r2SCAN predicts that tetragonal PbF4 (#139) has a formation energy of -2.03 eV per atom. As measured, it has a formation enthalpy of -225.1 kcal/mol (single crystal, 298 K).
r2SCAN predicts that Mo5AlSi9 (I4) (no spin) has a formation energy of -0.46 eV per atom.
r2SCAN predicts that FeB-type CuY has a formation energy of -0.24 eV per atom. Experiment gives CuY (Pm-3m) a formation enthalpy of -39 kJ/mol.
r2SCAN+rVV10 gives CsAu2Zn2 (I4/mmm) a formation energy of -0.14 eV per atom.
r2SCAN gives trigonal Cu2LaRbSb2 (#164) a formation energy of -0.70 eV per atom.
r2SCAN+rVV10 gives tetragonal ThBaSb (#139) a formation energy of -0.90 eV per atom.
r2SCAN+rVV10 predicts that CuI (P-43m) has a formation energy of -0.16 eV per atom. Experimentally, CuI (F-43m) has a formation enthalpy of -67.8 kJ/mol (298.15 K).
PBE predicts that orthorhombic PtBaK (#63) has a formation energy of -0.43 eV per atom.
r2SCAN+rVV10 gives orthorhombic TaCs3Se4 (#62) a formation energy of -1.41 eV per atom.
r2SCAN gives trigonal Ca2H3Br (#164) a formation energy of -1.09 eV per atom.
r2SCAN+rVV10 gives TlSnI3 (Cmcm) a formation energy of -0.61 eV per atom.
r2SCAN+rVV10 gives C15 NaPt2 (Fd-3m) a formation energy of -0.38 eV per atom.